Calculated properties

| crystal | space group | case | measured | functional | remark | result |
|---|---|---|---|---|---|---|
| Nb2SSeTe2 | P3m1, trigonal | - | - | DFT-r2SCAN | - | density of states within about 0.2 eV of the Fermi level 1.004 states/eV per atom |
| β-SiBr4 | - | +0.5% (100) biaxial strain | - | r2SCAN+D3(BJ) | - | hole mass (harmonic mean over directions) 2.425 m_e; energy relative to the unstrained cell 0.037 meV/atom; mean in-plane stress, positive in tension 0.080 GPa |
| NiAs-type CrSb | P63/mmc | +3.6% biaxial strain in the (10-10) plane, other dimensions held | unstrained CrSb (B8_1 (NiAs type), P63/mmc): ordered moment = 2.7 μB (for Cr, given as 2S, below Neel point, neutron diffraction) | SCAN | - | density of states within about 0.2 eV of the Fermi level 0.467 states/eV per atom; mean Fermi velocity 4.514 10⁵ m/s; spin polarisation near the Fermi level 73.67 %; largest spin moment on one atom 3.296 μB |
| Ga3In2P5 | C2, monoclinic | cell parameters taken from In2Ga3As5 | - | DFT-PBE | - | bulk modulus 37 GPa |
| orthorhombic InS | Pnnm | at 2 GPa | InS (orthorhombic, Pnnm) at ambient pressure: smallest direct gap = 2.58 eV (single crystal, 10 K, optical absorption) | DFT-r2SCAN | - | computed smallest direct gap 1.833 eV |
| Pb2Ag5O6 | P-31m, trigonal | [0001], [11-20] shear strain component = +2.25% | - | DFT-r2SCAN | - | mean distance to the nearest neighbour 2.169 Å; shortest distance from O to its first shell of neighbours 2.119 Å; longest distance from O to its first shell of neighbours 2.315 Å |
| InGaN2 | P3m1 | -1.2% uniaxial strain along [1-100] | - | PET-MAD-S 1.6 (machine-learned potential) | - | volume 13.4 Å³/atom |
| Ni | Fm-3m, cubic | - | saturation moment per atom = 0.6 μB (bulk) | WC | - | magnetic moment 0.61 μB/atom |
| Al2Cu6Nb3Ti | P-3m1, trigonal | cell parameters taken from TiNb3Ru6Al2 | - | DFT-r2SCAN | - | density of states within about 0.4 eV of the Fermi level 0.683 states/eV per atom |
| Ti2BiKO6 | P4/mmm, tetragonal | P = 10 GPa | - | PET-OMat-S (machine-learned potential) | - | volume 11.5 Å³/atom |
| magnesite (MgCO3) | R-3c, rhombohedral | +3% (11-20) biaxial strain | - | DFT-PBE | doubtful | hole mass (harmonic mean over directions) 3.172 m_e |
| HgS | P63mc, hexagonal | starting from P63mc structure 1 | HgS (phase not stated): formation enthalpy = -58.2 kJ/mol, or -0.302 eV/atom (298 K) | r2SCAN+D3(BJ) | - | formation energy -0.23 eV/atom |
| SbB2P3 | Cmcm | - | - | rev-vdW-DF2 | - | density 3.603 g/cm³; mean distance to the nearest neighbour 1.964 Å; lattice constant a 3.159 Å; lattice constant b 23.33 Å; lattice constant c 5.910 Å; mean distance from the Sb site to its 3 nearest neighbours 2.824 Å |
| Se | P3121, trigonal | P = 4.5 GPa | - | DFT (LDA) | - | enthalpy relative to the C2/m structure -43.51 meV/atom |
| ZnHg3Cd2Te6 | P3m1, trigonal | ordered, space group P3m1, 10% unlike pairs | - | Stillinger-Weber (force field) | - | volume 32.8 Å³/atom |
| SnGe3Si2N8 | Pm, monoclinic | +2.4% (001) biaxial strain | - | DFT-r2SCAN | - | volume 12.6 Å³/atom |
| Ga2In5SbAs6 | R3m, rhombohedral | - | - | DFT-PBEsol | - | density 5.537 g/cm³; mean distance to the nearest neighbour 2.579 Å; lattice constant a 4.264 Å; lattice constant c 73.43 Å; mean distance from the Sb site to its 4 nearest neighbours 2.757 Å |
| Al6As5Sb | P1, triclinic | cell parameters taken from Ga6As5Sb | - | DFT-PBEsol | - | computed band gap 1.03 eV |
| AlGa3PSb3 | Cm, monoclinic | - | - | PET-MAD-S 1.6 (machine-learned potential) | - | formation energy -0.27 eV/atom |
| Ir3Ru7 | P3m1, trigonal | - | - | DFT-r2SCAN | doubtful: it includes the strain energy of another functional's geometry | formation energy -0.03 eV/atom |
| NbInO4 | Cmmm, orthorhombic | - | - | DFT-PBEsol | - | hole mass (harmonic mean over directions) 1.923 m_e |
| sudburyite (PdSb) | P63/mmc | - | volume = 20.10 Å³/atom (diffraction) | PET-OMat-S (machine-learned potential) | - | volume 21.1 Å³/atom |
| CoRh | P3m1, trigonal | - | - | SevenNet-l3i5 (machine-learned potential) | - | bulk modulus 207 GPa |
| L12 AgCu3 | Pm-3m, cubic | +2% (001) biaxial strain | - | DFT-PBEsol | doubtful | density of states within about 0.2 eV of the Fermi level 0.273 states/eV per atom |